mBEEF run on Sn in P-62m finished: average volume per atom = 26.3 A^3/atom [measured: Sn (I41/amd): volume 27.05 Å³/atom (diffraction)]
PET-OMAD-S (machine-learned potential) run on Cd2STe in Pmn2_1, no. 31 finished: average volume per atom = 29.0 A^3/atom
HSE06 run on Al2In2PAs3 in P-4m2, no. 115, +1% biaxial strain parallel to (110) finished: average volume per atom = 25.1 A^3/atom
MS-B86bl run on Ru6ScP4 in P-6m2, no. 187 finished: average volume per atom = 13.6 A^3/atom
HSE06 run on InPd3 in R-3m, no. 166 finished: average volume per atom = 16.0 A^3/atom
rev-vdW-DF2 run on 1T-HfSe2, +0.5% uniaxial strain parallel to [0001] finished: average volume per atom = 24.9 A^3/atom
PBEsol run on AgRuCo in I4mm, no. 107 finished: average volume per atom = 13.4 A^3/atom
optB88-vdW run on NbSiBi in P4/nmm, no. 129 finished: average volume per atom = 20.5 A^3/atom
PBEsol run on Ga4InP2Sb3 in R3m, no. 160, at a pressure of 1 GPa finished: average volume per atom = 25.7 A^3/atom
r2SCAN run on AlGa5Sb5As in P3m1, no. 156 finished: average volume per atom = 27.8 A^3/atom
PBEsol run on MnGa in P213, at 10 GPa finished: average volume per atom = 12.1 A^3/atom
HSE06 run on AlInYLa in F-43m, no. 216 finished: average volume per atom = 27.1 A^3/atom
PET-OMat-S (machine-learned potential) run on NiCu3 in P6_3/mmc, no. 194 finished: average volume per atom = 11.5 A^3/atom
PBEsol run on PdHfSi in Pnma, no. 62 finished: average volume per atom = 15.7 A^3/atom [measured: volume 16.05 Å³/atom (diffraction)]
r2SCAN+rVV10 run on ZnWNb2 in P4/mmm, no. 123 finished: average volume per atom = 16.3 A^3/atom
PBEsol run on Ag4Au3 in Immm, no. 71 finished: average volume per atom = 16.8 A^3/atom